GeC2N2S2 in P-1 by r2SCAN+rVV10 → lowest zone-center optical phonon frequency (negative if imaginary) 45.10 cm-1
monoclinic Sr2YAgSe4 in P2/m, under 4 GPa pressure by HSE → theoretical bandgap energy 1.43 eV
Ta3Ti3CN2 in P3m1 by PET-OMAD-S (machine-learned potential) (remark: without LO-TO splitting) → top zone-centre optical mode 649 cm-1
GaS in R-3m by rev-vdW-DF2 (remark: doubtful: two programs disagree under rev-vdW-DF2) → lattice thermal conductivity κL along c at room temperature 2.305 W/mK [observed: GaS (P63/mmc): thermal conductivity = 10 W/(m K) (single crystal, in the basal plane, 295 K, steady-state heat flow)]